Calculated properties

We ran PBE on Zn3S2Se [P3m1] and found that its hole mass (harmonic mean over directions) is 0.324 m_e.
We ran PBEsol on ordered AlSb0.75P0.25 [P-43m] (P-42m ordering) and found that its volume is 26.8 Å³/atom.
We ran rev-vdW-DF2 on MgCu3O4 [Amm2] and found that its density is 5.005 g/cm³, its mean distance to the nearest neighbour is 1.947 Å, its lattice constant a is 3.218 Å, its lattice constant b is 6.387 Å, its lattice constant c is 9.004 Å and its mean distance from the Cu site to its 4 nearest neighbours is 1.959 Å.
When TiSiC2 [Pm] (Pm order with 67% unlike pairs) is calculated with PBE (remark: doubtful: it includes the strain energy of another functional's geometry), the energy relative to the R3m order is 47.91 meV/atom.
When ordered GaTe0.5Se0.5 [R3m] (-1.5% (0001) biaxial strain) is calculated with PBE+D3(BJ), the lattice constant a is 3.879 Å, the lattice constant c is 24.53 Å, the density is 5.393 g/cm³, the mean distance to the nearest neighbour is 2.503 Å, the shortest distance from Se to its first shell of neighbours is 2.512 Å and the longest distance from Se to its first shell of neighbours is 2.512 Å.
When WSiC2 [Pmn21] is calculated with r²SCAN, the calculated band gap is 0.00 eV.
We ran r²SCAN on HfVO4 [Pc] and found that its shortest distance from O to its first shell of neighbours is 1.808 Å and its longest distance from O to its first shell of neighbours is 2.289 Å.
When Ba2SbTaO6 [P4/mmm] is calculated with PBEsol, the formation energy is -2.51 eV/atom.
When TiW4 [Fmmm] (+0.8% (001) biaxial strain) is calculated with PBEsol, the density of states within about 0.2 eV of the Fermi level is 0.690 states/eV per atom, the energy relative to the unstrained cell is 2.908 meV/atom and the mean in-plane stress, positive in tension is 3.758 GPa.
We ran HSE06@PBE on a sheet of W2Se3S (remark: doubtful) and found that its electron affinity is 3.02 eV.
We ran mBJ on layered LiNbO2 (at 3 GPa) and found that its hole mass (harmonic mean over directions) is 0.775 m_e.
When WTi3O8 [C2/m] is calculated with r²SCAN, the shortest distance from W to its first shell of neighbours is 1.961 Å and the longest distance from W to its first shell of neighbours is 1.985 Å.
When a two-dimensional (2D) nanosheet of ordered Hf0.6Zr0.4S2 (+1.5% uniaxial strain along the shortest lattice vector) is calculated with r²SCAN, the hole mass (harmonic mean over directions) is 0.278 m_e, the energy relative to the unstrained cell is 2.088 meV/atom and the uniaxial stress, positive in tension is 1.202 N/m.
We ran PBEsol on NaLaPb2O6 [P4/mmm] and found that its formation energy is -1.61 eV/atom.
We ran PBEsol on a sheet of VCrCl6 (-1% uniaxial strain in its plane, at right angles to a shortest lattice vector) and found that its net magnetic moment is 0.62 μB/atom.
We ran PBE on Pd and found that its volume is 15.5 Å³/atom. Experimentally, it has a volume of 14.75 Å³/atom (diffraction).